First-principles data

- orthorhombic ordered HfTiHgAl0.5Ga0.5 (Pmm2): DFT-PBEsol density of states N(E) averaged over approximately E_F ± 0.4 eV 0.833 states/eV per atom
- trigonal Al2Co7 (P-3m1): PET-OMat-S (machine-learned potential) lowest optical-branch frequency at the BZ center (negative for an imaginary mode) 117.4 cm⁻¹
- tetragonal PPbPt5 (P4/mmm), +2.4% (110) biaxial strain: rVV10 density of states N(E) averaged over approximately E_F ± 0.2 eV 0.386 states/eV per atom
- tetragonal MoSiZr (I4/mmm): DFT-PBEsol bulk modulus B_0 179 GPa
- cubic perovskite NaNbO3, under an applied pressure of 8 GPa: SCAN0 calculated bandgap energy 4.2 eV; vs experimental value: NaNbO3 (cubic perovskite, Pm-3m) at ambient pressure: band gap = 3.29 eV
- Ti3ZrNb2GeSi2 (Amm2): DFT (r2SCAN) formation energy -0.7 eV atom⁻¹
- monoclinic Ag2BiO6P (C2/m): hybrid DFT (HSE06) density 6.425 g/cm^3, average nearest-neighbor distance ⟨d_NN⟩ 1.824 Å, a 13.40 Å, lattice parameter b 6.740 Å, unit cell dimension c 6.316 Å, conventional unit-cell parameter β 91.08 °
- monoclinic ordered Pb3Cd2Se2Te0.5S2.5 (Pm), uniaxial strain ε = -3% along [100]: hybrid DFT (HSE06) calculated E_g^dir 0.823 eV
- MnPt9Au2 (P4/mmm), +1.5% biaxial strain in the (100) plane: DFT-PBEsol density of states N(E) averaged over approximately E_F ± 0.4 eV 0.992 states/eV per atom, spin polarization ratio near the Fermi energy 7.69 %, maximum site-projected spin moment 3.683 Bohr magnetons, E_strain 4.549 meV per atom, average in-plane stress (tensile positive) 3.147 GPa
- tetragonal Ca2O4V (I4/mmm): PET-OMat-S (machine-learned potential) bulk modulus B_0 131 GPa
- NbV2Ge6 (C222): SOGGA (remark: doubtful: it includes the strain energy of another functional's geometry) formation energy -0.4 eV atom⁻¹
- C4H8N10O8 (P-1): r2SCAN+D3(BJ) a 5.764 Å, lattice parameter b 7.297 Å, unit cell dimension c 8.185 Å, density 1.897 g/cm^3, average nearest-neighbor distance ⟨d_NN⟩ 1.197 Å, shortest bond length from O to its first coordination sphere 1.223 Å; vs experimental value: a = 5.769, b = 7.321, c = 8.406 Å (single crystal, 296 K, single-crystal X-ray diffraction, on the paper's own axes)
- TeF6 (Im-3m), at 6 GPa: HSE06+D3 lowest optical-branch frequency at the BZ center (negative for an imaginary mode) -109.2 cm⁻¹
- rhombohedral Ga3In2N4Sb (R3m): PET-OMat-S (machine-learned potential) lowest optical-branch frequency at the BZ center (negative for an imaginary mode) 27.45 cm⁻¹
- cubic Ba2O6RuSc (Fm-3m): MGGAC (remark: not the ground state) calculated bandgap energy 0.9 eV
- tetragonal Mn3ScTi2 (P4/mmm): SevenNet-l3i5 (machine-learned potential) lowest optical-branch frequency at the BZ center (negative for an imaginary mode) 72.56 cm⁻¹
- orthorhombic Na2Se3Si (Cmc21), biaxially strained by +1% in the (001) plane, cell otherwise fixed: hybrid DFT (HSE06) electron band mass 0.30 m₀
- orthorhombic GePbSe4Sr (Ama2): r2SCAN+rVV10 strong-absorption onset (α = 10 μm⁻¹) 2.372 eV, optical reflectance for 589 nm light 30.97 %, refractive index at a wavelength of 589 nm 3.503, Im(ñ) at 589 nm 0.145, refractive index at a wavelength of 193 nm 1.811, Im(ñ) at 193 nm 2.013
- double perovskite CoLa2O6Pt, NSP calculation: DFT-PBEsol a 5.499 Å, lattice parameter b 5.655 Å, unit cell dimension c 9.446 Å, density 8.715 g/cm^3, average nearest-neighbor distance ⟨d_NN⟩ 2.046 Å; vs experimental value: CoLa2O6Pt (monoclinic double perovskite, P21/c): a = 5.571, b = 5.672, c = 7.888 Å (12 K, P21/n setting, neutron powder diffraction, on the paper's own axes)
- Mg2SnSiN4 (I-4), +2% uniaxial strain along [001], other dimensions held: DFT (r2SCAN) calculated E_g^dir 2.816 eV
- tetragonal Al5Pt2Ta (I4/mmm), keeping the TaNi2Al5 lattice: DFT-PBEsol calculated bandgap energy 0.0 eV
- orthorhombic AuCo2Sn2 (Pmma): PBEsol+DMFT largest persistent d-electron local moment in the paramagnet 0.308 Bohr magnetons, largest instantaneous d-shell magnetic moment 1.413 Bohr magnetons, quasiparticle mass enhancement 1.528
- monoclinic CdClSbSe2 (C2/m): hybrid DFT (HSE06) mean distance between the Se site and its first-shell neighbors 2.845 Å
- rhombohedral Al3HfPd4 (R-3m), -3% (0001) biaxial strain: WC density of states N(E) averaged over approximately E_F ± 0.2 eV 0.534 states/eV per atom